According to MACE-MPA-0 (machine-learned potential), a 2D sheet of AgBP2S6 (biaxial strain ε_∥ = +0.75%) has a lowest zone-center optical phonon frequency (negative if imaginary) of 24.79 1/cm.
According to HSE06@PBE, SrH2 (Fm-3m) has a calculated band gap E_g of 1.82 eV.
According to PET-OMat-S (machine-learned potential), Nb4C3Ge (P63/mmc) has a mean atomic volume of 13.0 Å³/atom.
At the DFT-PBE level, VTa2CN2 (P3m1) (cell parameters taken from Ta2NbCN2) shows an average DOS within approximately ±0.2 eV of the Fermi level of 0.536 states/eV per atom.
According to rev-vdW-DF2, Co3Fe (P4/mmm) (biaxial ε_∥ = +2%, (001) plane) has a calculated band gap E_g of 0.00 eV.
At the rVV10 level, InB3N4 (P-6m2) (remark: doubtful) shows an average DOS within approximately ±0.2 eV of the Fermi level of 0.136 states/eV per atom.
At the optB88-vdW level, γ''-Ni3Nb shows an average DOS within approximately ±0.2 eV of the Fermi level of 0.437 states/eV per atom and a mean Fermi velocity ⟨v_F⟩ of 3.954 10⁵ m/s.
At the DFT-PBE level, GaIn3Cd2O8 (R-3m) (biaxial ε_∥ = +1.6%, (0001) plane) shows a unit-cell edge length a of 6.629 Å, a c of 15.44 Å, a D_calc of 6.505 g cm⁻³, a mean nearest-neighbour distance of 2.135 Å, a shortest O–neighbor distance in the first coordination shell of 2.078 Å and a distance from oxygen to the furthest atom in its first coordination sphere of 2.258 Å.
According to DFT-PBE, a 2D sheet of titanium diselenide (biaxial strain ε_∥ = -2%) (remark: without LO-TO splitting) has a highest-frequency Γ mode without LO–TO splitting of 309 1/cm.
According to DFT-r2SCAN, YScAl2O6 (P-3m1) (-1.2% biaxial strain in the (10-10) plane) has a mean atomic volume of 10.9 Å³/atom.
According to r2SCAN+D3(BJ), wurtzite AlN (P63mc) (-0.8% biaxial strain in the (10-10) plane) has a mean atomic volume of 10.2 Å³/atom. Measurements on unstrained AlN (P63mc) find a volume of 10.43 Å³/atom (diffraction).
At the DFT-r2SCAN level, a 2D sheet of chromium disulfide shows a calculated band gap E_g of 0.00 eV.
At the SevenNet-l3i5 (machine-learned potential) level, SnHfZn2O6 (R3) (uniaxial ε_[0001] = -1.5%, ε_⊥ = 0) shows a total energy per atom referenced to zero strain of 1.878 meV per atom and a uniaxial normal stress (compression negative) of -3.413 GPa.
According to DFT-PBE, Ta2HfV2C5 (Immm) (biaxial ε_∥ = +1.6%, (010) plane) (remark: doubtful: the k-mesh, or the interpolation on it, may be too coarse) has an average DOS within approximately ±0.2 eV of the Fermi level of 0.386 states/eV per atom.
According to DFT-r2SCAN, Ge3N4 (P31c) (+2% biaxial strain in the (10-10) plane, other dimensions held) has a CBM effective mass of 0.23 m0.
According to LAK, a 2D sheet of vanadium(III) bromide has a magnetization M of 0.50 μB per atom.
At the MS2 level, AlInPAs (Pmm2) (+1% strain applied along the [100] axis) shows a m_h* (harmonic average over directions) of 0.230 m0.
At the HSE06@PBE level, GeSi2N4 (Pm) (biaxial ε_∥ = -1.5%, (010) plane) shows a calculated band gap E_g of 5.09 eV.
According to SevenNet-l3i5 (machine-learned potential), MoLiN2 (R3m) (biaxial ε_∥ = -1%, (10-10) plane) has a total energy per atom referenced to zero strain of -2.039 meV per atom and a mean in-plane stress σ_∥ (positive = tensile) of -2.559 GPa.
According to DFT (LDA), manganese telluride (P63/mmc) has an average DOS within approximately ±0.2 eV of the Fermi level of 0.792 states/eV per atom, a mean Fermi velocity ⟨v_F⟩ of 2.123 10⁵ m/s, a maximum spin magnetic moment on a single atom of 2.644 Bohr magnetons, a Hill shear modulus of 30.37 GPa, a Young's modulus E in the Hill approximation of 76.20 GPa and a Poisson's ratio ν_H in the Hill approximation of 0.255. When it is measured, the ordered moment is 4.62 μB (for Mn, at 2 K, by neutron diffraction, on a single crystal). When MnTe (F-43m) is measured, the Young's modulus is 34 GPa (film, nanoindentation on the).
At the r2SCAN+SOC level, epsilon-ditungsten carbide shows a mean atomic volume of 12.5 Å³/atom.
According to DFT-r2SCAN, Hg3Cd3Mg2Te8 (P222) has a mean atomic volume of 35.0 Å³/atom.
At the rev-vdW-DF2 level, SnPbS2 (R-3m) shows a D_calc of 6.344 g cm⁻³, a mean nearest-neighbour distance of 2.929 Å, a unit-cell edge length a of 4.163 Å, a c of 20.40 Å and a shortest Pb–X distance (X any atom) of 2.976 Å. In experiments on SnPbS2 (teallite, Pnma), the density is 6.501 g/cm³.
According to SevenNet-0 (machine-learned potential), BaSrRu2O6 (Imm2) has a lowest zone-center optical phonon frequency (negative if imaginary) of 47.53 1/cm.